MACE-MPA-0 (machine-learned potential) gives WFeCo4Al2 in R-3m a lowest optical phonon at the zone centre (negative if imaginary) of 101.3 cm⁻¹.
GLLB-SC gives ZrO2 in P42/nmc (applied [001]–[110] shear of +0.75%) (remark: doubtful) a hole mass (harmonic mean over directions) of 1.732 m_e.
r2SCANh gives Cs2CdSnTeSe3 in Cmc21 a calculated band gap of 2.6 eV.
HSE06 gives wurtzite MgSe in P63mc (-2.25% [11-20] uniaxial strain) a volume of 26 Å³/atom.
PBEsol gives ZrWCrC in P-6m2 (on the lattice of ZrTaCrC) a density of states within about 0.2 eV of the Fermi level of 1.047 states/eV per atom.
HSE06 predicts that Pt5Au in P4/mmm has a density of states within about 0.2 eV of the Fermi level of 0.657 states/eV per atom.
WC predicts that Ar in R-3m has a calculated smallest direct gap of 8.790 eV. Measurements on Ar (Fm-3m) find a band gap of 14.15 eV.
PBEsol predicts that U2PdC2 in I4/mmm (remark: without LO-TO splitting) has a highest zone-center phonon of 555 cm-1.
PBEsol predicts that BeZn6Te7 in R3 has a hole mass (harmonic mean over directions) of 0.212 m_e, a shear modulus (Hill average) of 26.25 GPa, a Young's modulus (Hill average) of 67.46 GPa, an elastic constant C11 of 92.62 GPa and an elastic constant C12 of 34.89 GPa.
HSE06 gives CuAg5As2S8 in C2 (at 1 GPa) a longest distance from As to its first shell of neighbours of 2.206 Å and a change in volume of -1.741 %.
AK13 gives MgPb3S4 in C2/m (+2% equibiaxial strain in (001), other strain components zero) an electron effective mass of 0.42 m_e.
r2SCAN+rVV10 gives Ge5Te6 in R-3m a density of states within about 0.4 eV of the Fermi level of 0.452 states/eV per atom.
r2SCAN+rVV10 predicts that HfMoVTe6 in P3m1 has a formation energy of -0.5 eV/atom.
HSE06 gives AlAuB4 in P6/mmm (at 3 GPa) a density of states within about 0.2 eV of the Fermi level of 0.095 states/eV per atom.
HSE06 gives HfZr2VN4 in C2 (spins alternating (110) planes) a calculated band gap of 0.0 eV.
SevenNet-l3i5 (machine-learned potential) predicts that rock-salt YN (applied [001]–[110] shear of +2.25%) has an energy relative to the unstrained cell of 2.635 meV/atom and a shear stress of 2.519 GPa.
HSE06 predicts that Rb2MoOCl5 in I4mm ((110)-plane biaxial strain: +2%) has a magnetic moment of 0.1 μB/atom.
r2SCAN gives Sr2CaIrS6 in P21/c a formation energy of -1.4 eV/atom.
rev-vdW-DF2 gives SrLaPt2P2 in P-3m1 ((0001)-plane biaxial strain: -2%) a density of states within about 0.2 eV of the Fermi level of 0.300 states/eV per atom.
r2SCAN predicts that CrTiH5 in Immm has a formation energy of 0.1 eV/atom.
PBEsol predicts that YbNi2O4 in C2/m (remark: 4f levels left out) has a calculated band gap of 0.0 eV.
PET-MAD-S 1.6 (machine-learned potential) gives Sc4GeTe3 in Pm-3m a volume of 24 Å³/atom.
non-SCC DFTB+LJ (tight binding) predicts that Chevrel-phase Mo3S4 (at 9 GPa) has a volume of 19 Å³/atom. When Mo3S4 (R-3) at ambient pressure is measured, the volume is 18.99 Å³/atom (diffraction).
r2SCAN gives Sr2WAgO6 in C2/m (+2.4% [001] uniaxial strain) a longest distance from Sr to its first shell of neighbours of 2.855 Å and a mean transverse strain of -1.113 %.